DFT results

ordered GeS1.5Se0.5 [Pm, #6], (100) plane strained biaxially by +2%
functional: DFT (LDA)
lowest optical-branch frequency at the BZ center (negative for an imaginary mode): 95.25 cm-1

WO3 (tungsten(VI) oxide) [P21/c, #14], shear strain of +3.6% between the [001] and [010] directions
functional: PET-OMat-S (machine-learned potential)
remark: without LO-TO splitting
highest-frequency Γ mode without LO–TO splitting: 1006 cm-1

YCsSe2 [P-3m1, #164]
functional: SCAN
m_e*: 0.51 mₑ

Ba3CdO4 [Cmmm]
functional: DSH
remark: doubtful: the step to a band edge, which was taken from another method's bands, may not hold here
calculated band gap: 3.93 eV

TaAg3S3Se [R3m, #160]
functional: PET-OMat-S (machine-learned potential)
elastic stiffness constant C44: 14.78 GPa
polycrystalline Poisson's ratio ν (Hill average): 0.292
polycrystalline P-wave velocity: 2.739 km s⁻¹
transverse elastic wave velocity in the polycrystal: 1.484 km s⁻¹
Debye temperature from elastic wave velocities: 160.4 K

orthorhombic barium disilicide, (010) plane strained biaxially by +0.8%
functional: DFT-r2SCAN
remark: doubtful
average ε_∞: 10.11
mean long-wavelength refractive index: 3.180

K2RbYI6 [R3]
functional: SevenNet-l3i5 (machine-learned potential)
lowest optical-branch frequency at the BZ center (negative for an imaginary mode): 21.46 cm-1

Ti3C2Ga [P63/mmc, #194]
functional: DFT-PBEsol
mean atomic volume: 12.2 Å³ per atom

Sc2VZn [P4/mmm]
functional: MS1
remark: not the ground state; doubtful
near-Fermi-level density of states (DOS, window half-width ≈ 0.2 eV): 0.961 states/eV per atom
average Fermi velocity: 2.621 10⁵ m/s

Sr2TaNbF14 [Pm], +0.75% biaxial strain in the (001) plane
functional: GLLB-SC
calculated minimum direct band gap: 8.361 eV

NbO-type tungsten mononitride, (001) plane strained biaxially by -2%
functional: DFT-r2SCAN
mean atomic volume: 11.1 Å³ per atom
expt.: unstrained WN (P-6m2): volume = 10.23 Å³/atom (diffraction)

CuYSn [P63mc]
functional: AM05
ΔE_f: -0.64 eV atom⁻¹